formula; symmetry; system; theory; volume [Å³/atom]; measured
zinc-blende NV; -; -; DFT-r2SCAN; 11.0; NV (Fm-3m): volume 8.82 Å³/atom (293 K, diffraction)
Co2Pd3Zn4; I4/mmm, #139; -; DFT-r2SCAN; 13.2; -
Mg2O4V; P21/m, #11; -; DFT-r2SCAN; 10.3; -
RuNb2O6; P21212; -; DFT-r2SCAN; 11.1; -
CoNNa2; P-3m1, #164; -; DFT-r2SCAN; 15.7; -
Cu2FP; P6/mmm, #191; -; r²SCAN+rVV10; 16.8; -
Sc6CuGaC2; Fm-3m; -; DFT-r2SCAN; 17.9; -
IrO7Ru2; Pnma, #62; -; r²SCAN+rVV10; 10.5; -
tetragonal GeO2; -; -; SCAN; 9.3; volume 9.20 Å³/atom (diffraction)
Ca3SiO; Pnma; -; DFT-r2SCAN; 20.8; volume 20.98 Å³/atom (diffraction)
Al2MgO6Si; P2/c, #13; -; DFT-r2SCAN; 9.6; -
LiNdCu2O4; P42/mmc; -; DFT-r2SCAN; 11.4; -
BaMnN3Ta; P21, #4; -; DFT-r2SCAN; 16.4; -
LaNbS6Sc2; Cmcm, #63; -; r²SCAN+rVV10; 22.7; -
CoS5Sb2Sr; P212121, #19; -; r²SCAN+rVV10; 22.5; -
CaFe2O4; P1, #1; -; DFT-r2SCAN; 12.8; -
CoFeGe2; P6/mmm, #191; -; DFT-r2SCAN; 14.0; -
Al2O4Zn spinel; -; -; DFT-r2SCAN; 9.4; volume 9.46 Å³/atom (diffraction)
CoLiMg2Mn2O8; P43212, #96; -; r²SCAN+U; 9.8; -
YAu3O6; C2/c; -; r²SCAN+rVV10; 13.3; -
CaCoTe4Zn2; Pmn21, #31; -; DFT-r2SCAN; 29.0; -
YB3O6; C2/c; -; r²SCAN+rVV10; 9.5; -
CMgO4Pb; Pnma, #62; -; DFT-HSE06; 13.1; -
Mg2MoSe6Sn; P1, #1; no spin; r²SCAN+rVV10; 23.1; -
CaMg3Cd2Bi4; C2/m; -; r²SCAN+rVV10; 28.9; -
O6SnTi2; C2/c, #15; -; r²SCAN+rVV10; 11.0; -
Au2S; Pn-3m, #224; -; r²SCAN+rVV10; 24.1; volume 21.09 Å³/atom (diffraction)
MgPdTe; P-43m, #215; -; r²SCAN+rVV10; 20.6; -
CIn4; P21/m, #11; -; DFT-r2SCAN; 23.1; -
Ga3O6Rh; R3, #146; -; r²SCAN+rVV10; 9.9; -
Bi2O3; P62, #171; -; DFT-r2SCAN; 22.2; Bi2O3 (P-421c): volume 16.91 Å³/atom (diffraction)
Al6Cu5LiTe12; C2, #5; -; DFT-r2SCAN; 27.7; -